Calculated properties

formula; space group; case; theory; remark; result; experiment
rhombohedral MnW3(PO4)6; #146; -; r²SCAN+U; -; formation energy per atom -2.33 eV/atom; -
monoclinic Ba2(CN2)BrCl; #8; -; HSE06 hybrid DFT; -; "computed E_g^dir 5.33 eV; computed SOC-corrected band gap 5.14 eV"; -
LaTa2Ge2; I4/mmm; -; r2SCAN meta-GGA; metallic, and in good metals electrons carry most of the heat; "electronic thermal conductivity κ_e at 300 K estimated using the Wiedemann-Franz law 46 W m⁻¹ K⁻¹; ratio of bulk to shear moduli (K/G) 2.06; longitudinal sound velocity 4.47 km/s; transverse speed of sound 2.43 km/s; average speed of sound 2.71 km/s; Debye characteristic temperature 294 K; κ_min 0.69 W m⁻¹ K⁻¹"; -
triclinic Na3Fe(NH3)(CN)5·7H2O; #2; -; r²SCAN+rVV10; -; "N 2p orbital occupancy per atom 3.8; mean energy of the filled nitrogen 2p states measured from the valence band edge -3.86 eV; H 1s orbital occupancy per atom 0.4; mean energy of the filled hydrogen 1s states measured from the valence band edge -7.72 eV"; -
orthorhombic TlCr2OsO8; #65; -; r²SCAN+U; -; (ρλ)_max (worst transport axis) 85.2 ×10⁻¹⁶ Ω m²; -
SrAlSi5O2N7; P1; -; r2SCAN meta-GGA; -; "⟨q_Bader⟩(Sr) 1.65 e; ⟨q_Bader⟩(Al) 2.53 e; ⟨q_Bader⟩(Si) 3.22 e; ⟨q_Bader⟩(O) -1.71 e; ⟨q_Bader⟩(N) -2.41 e"; -
orthorhombic Ni5Pt6Ga; #65; -; r2SCAN meta-GGA; -; "ω_p 5.18 eV; Fermi velocity v_F (rms) 4.04 ×10⁵ m/s; product of resistivity and mean free path 9.95 ×10⁻¹⁶ Ω m²; minimum plasma frequency 5.03 eV; maximum plasma energy ħω_p 5.48 eV; ρλ along the most favorable axis 8.57 ×10⁻¹⁶ Ω m²"; -
tetragonal Y2Ni3IrSi4; #115; -; r2SCAN meta-GGA; -; "optical reflectivity R at 450 nm 45 %; optical reflectivity R at 550 nm 46 %; optical reflectivity R at 633 nm 52 %; optical reflectivity R at 650 nm 52 %"; -
orthorhombic Zr2As2SeS; #44; -; r2SCAN meta-GGA; -; "ω_p 1.46 eV; Fermi velocity v_F (rms) 3.30 ×10⁵ m/s; product of resistivity and mean free path 87.5 ×10⁻¹⁶ Ω m²; minimum plasma frequency 0.76 eV; maximum plasma energy ħω_p 2.27 eV; ρλ along the most favorable axis 38.8 ×10⁻¹⁶ Ω m²"; -
orthorhombic Hg2TeO5; #33; -; r2SCAN meta-GGA; -; "⟨q_Bader⟩(Hg) 1.13 e; ⟨q_Bader⟩(Te) 3.39 e; ⟨q_Bader⟩(O) -1.13 e"; -
tetragonal UPd2Ge2; #139; -; r2SCAN meta-GGA; -; maximum spin moment within an atomic sphere 2.56 Bohr magnetons; ordered moment = 1.97 μB (powder, for U, 4.2 K, neutron diffraction)
orthorhombic Hf2TiPd3; #65; -; r2SCAN meta-GGA; -; "average Bader volume of Hf 13.7 Å^3; average Bader volume of Ti 12.6 Å^3; average Bader volume of Pd 21.8 Å^3"; -
orthorhombic CaScAsO; #51; -; r2SCAN meta-GGA; -; "⟨q_Bader⟩(Ca) 1.49 e; ⟨q_Bader⟩(Sc) 1.82 e; ⟨q_Bader⟩(As) -1.86 e; ⟨q_Bader⟩(O) -1.45 e"; -
monoclinic KNaFeBr4; #4; -; r²SCAN+U+rVV10; -; total magnetic moment per atom 0.00 μB per atom; -
monoclinic Ba2Rh2Si; #15; -; r2SCAN meta-GGA; -; formation energy per atom -0.54 eV/atom; -
CsU2O6; Imma; -; HSE06 hybrid DFT; -; maximum absolute local magnetic moment on U (atomic-sphere integration) 0.88 Bohr magnetons; -
trigonal NaLiRuCl6; #163; 99Ru Mössbauer spectrum; r2SCAN meta-GGA; -; "Ru Mössbauer isomer shift with respect to ruthenium metal -0.40 mm/s; quadrupolar coupling constant at the Ru nucleus 1.61 mm/s; electric field gradient V_zz at Ru 20.8 ×10²¹ V/m²; quadrupole asymmetry parameter for ruthenium 0.02"; -
hexagonal La2Tc2Br; #194; -; r²SCAN+rVV10; -; "imaginary part of the interband dielectric function at 3 eV 18; imaginary part of the interband dielectric function at 5 eV 7.9"; -
triclinic C17H14ClIO2S; #2; -; r²SCAN+rVV10; -; "E above hull 216 meV atom⁻¹; cohesive energy E_c 4.96 eV/atom; crystal density 1.90 g/cm3; formation energy with SOC -0.089 eV/atom"; -
orthorhombic Y3Ni3Cu; #63; -; r2SCAN meta-GGA; -; "unscreened free-carrier plasma energy ħω_p 2.97 eV; smallest eigenvalue of the unscreened plasma frequency tensor 1.95 eV; lowest plasmon energy 13.11 eV; −ε_1/ε_2 at 633 nm 0.07; solar absorptivity of the opaque material 39 %; T_vis of a 10 nm film 24 %"; -
monoclinic Sr3Sm2PuN6; #12; -; r2SCAN meta-GGA; -; formation energy per atom -1.28 eV/atom; -
hexagonal Na3Ba3Sb2As; #189; -; r²SCAN+rVV10; -; energy offset between the first and second valence bands 0.30 eV; -
triclinic C10H16Cl4CuN2; #1; -; r²SCAN+rVV10; -; "spacing between the uppermost valence band and the next one of like spin 0.05 eV; depth of the opposite-spin valence-band top below the VBM 0.00 eV"; -
orthorhombic Rb2PdI2Cl2; #25; -; r²SCAN+rVV10; -; "E above hull 53 meV atom⁻¹; cohesive energy E_c 3.03 eV/atom; crystal density 3.84 g/cm3; formation energy with SOC -1.360 eV/atom"; -
tetragonal Zr4AlSn; #97; -; r2SCAN meta-GGA; -; "small-sphere absorption in water over the 400–700 nm range 17 μm²/μm³; small-sphere absorption in water over the 700–1350 nm range 5.9 μm²/μm³"; -
orthorhombic ZrPd5Au2; #55; -; r2SCAN meta-GGA; -; "imaginary part of the interband dielectric function at 0.5 eV 53; imaginary part of the interband dielectric function at 0.75 eV 39; imaginary part of the interband dielectric function at 1 eV 38; imaginary part of the interband dielectric function at 1.25 eV 42; imaginary part of the interband dielectric function at 1.5 eV 40; imaginary part of the interband dielectric function at 2 eV 24"; -
MgNi3Ge2; P63/mmc; -; r2SCAN meta-GGA; -; "NN Ni–Ge separation 2.34 angstrom; NN Mg–Ni separation 2.74 angstrom"; -
hexagonal ScZrZn6; #187; -; r2SCAN meta-GGA; -; "imaginary part of the interband dielectric function at 3 eV 17; imaginary part of the interband dielectric function at 5 eV 12"; -
monoclinic CeU2O7; #12; -; r²SCAN+U; -; spacing between the uppermost valence band and the next one of like spin 0.00 eV; -
orthorhombic CaPdGe2; #71; -; r2SCAN meta-GGA; metallic, and in good metals electrons carry most of the heat; "ratio of bulk to shear moduli (K/G) 2.39; longitudinal sound velocity 4.68 km/s; transverse speed of sound 2.43 km/s; average speed of sound 2.72 km/s; Debye characteristic temperature 299 K; κ_min 0.73 W m⁻¹ K⁻¹"; -
inverse Heusler Fe2RhSi; -; -; r2SCAN meta-GGA; -; "average Bader volume of Fe 10.3 Å^3; average Bader volume of Rh 15.8 Å^3; average Bader volume of Si 11.5 Å^3"; -
orthorhombic BaPt2Ge; #62; -; r2SCAN meta-GGA; -; formation energy per atom -0.85 eV/atom; -